{"compound": "orthorhombic AgCd₂AlS₄", "space_group": "Ama2", "method": "r2SCAN", "electron effective mass [electron masses]": 0.21}
{"compound": "MoCr5AlGa", "space_group": "Pmm2", "system": "+2.4% biaxial strain in the (001) plane", "method": "rSCAN", "density of states within about 0.2 eV of the Fermi level [states/eV per atom]": 0.638}
{"compound": "rhombohedral C₄F₆", "space_group": "R-3m", "method": "SCAN0", "computed smallest direct gap [eV]": 8.708}
{"compound": "GeSeTe", "system": "2D sheet, ε_biax = -0.5% in plane", "method": "HSE06", "computed band gap [eV]": 0.00}
{"compound": "Ta15Ru", "space_group": "Pm-3m", "system": "at 5 GPa", "method": "r2SCAN", "computed band gap [eV]": 0.00}
{"compound": "triclinic C₁₈H₁₄O₂Se₂", "space_group": "P-1", "system": "biaxially strained by -1.5% in the (001) plane", "method": "r2SCAN+D3(BJ)", "remark": "doubtful", "electron effective mass [electron masses]": 1.22}
{"compound": "rhombohedral MgHg₂Be₂Te₅", "space_group": "R3m", "method": "PBEsol", "volume [Å³ per atom]": 29.2}
{"compound": "perovskite MgGeO3", "space_group": "Pnma", "method": "PBEsol", "computed band gap [eV]": 3.10, "expt.": "MgGeO3 (Pbca): optical gap 5.68 eV (polycrystal, 295 K, diffuse reflectance)"}
{"compound": "rhombohedral Hf₃TaSe₈", "space_group": "R-3m", "method": "r2SCAN", "reflectance at 589 nm [%]": 39.25, "refractive index at 589 nm": 3.188, "extinction coefficient at 589 nm": 1.858, "refractive index at 193 nm": 2.213, "extinction coefficient at 193 nm": 1.993}
{"compound": "monoclinic Rb₂MgZn₂S₄", "space_group": "C2/m", "method": "SevenNet-0 (machine-learned potential)", "shear modulus (Hill average) [GPa]": 15.26, "Young's modulus (Hill average) [GPa]": 39.17, "Poisson's ratio (Hill average)": 0.283, "longitudinal speed of sound in a polycrystal [km/s]": 3.831, "transverse speed of sound in a polycrystal [km/s]": 2.107, "elastic Debye temperature [K]": 241.2}
{"compound": "monoclinic HfZr₂O", "space_group": "C2", "system": "external pressure of 12 GPa", "method": "optB88-vdW", "density of states within about 0.2 eV of the Fermi level [states/eV per atom]": 0.609}
{"compound": "TaSe2", "space_group": "R-3m", "system": "on the lattice of TaS2", "method": "r2SCAN+D3(BJ)", "bulk modulus [GPa]": 92, "expt.": "unstrained TaSe2 (phase not stated): bulk modulus 44 GPa"}
{"compound": "triclinic calcium acetylide", "space_group": "P-1", "system": "initialized in form 2 of P-1", "method": "PBEsol+D3", "computed band gap [eV]": 1.89}
{"compound": "monoclinic vanadium dioxide", "space_group": "C2/m", "method": "HSE06", "remark": "doubtful", "computed band gap [eV]": 0.52, "expt.": "VO2 (phase not stated): band gap 0.6 eV (approximate value)"}
{"compound": "monoclinic C₈H₆Se₂", "space_group": "P2₁/c", "system": "lattice fixed to that of C₈H₆S₂", "method": "rVV10", "computed smallest direct gap [eV]": 2.211}
{"compound": "rhombohedral ZrTiNi₂Si₂", "space_group": "R3m", "method": "r2SCAN", "electron effective mass [electron masses]": 0.81}